MoSSe (P$\bar{6}$m2) by PBE0 => theoretical largest energy gap near the Fermi level 1.695 eV, theoretical HOMO-LUMO energy gap ΔE$_{HL}$ 1.695 eV; vs expt.: MoSSe (P3m1): optical gap 1.78 eV (film, 1 layer, 0 K, photoluminescence of the neutral exciton)
InGa$_{2}$P$_{2}$As (Cm) by HSE => theoretical largest energy gap near the Fermi level 1.727 eV, theoretical HOMO-LUMO energy gap ΔE$_{HL}$ 1.727 eV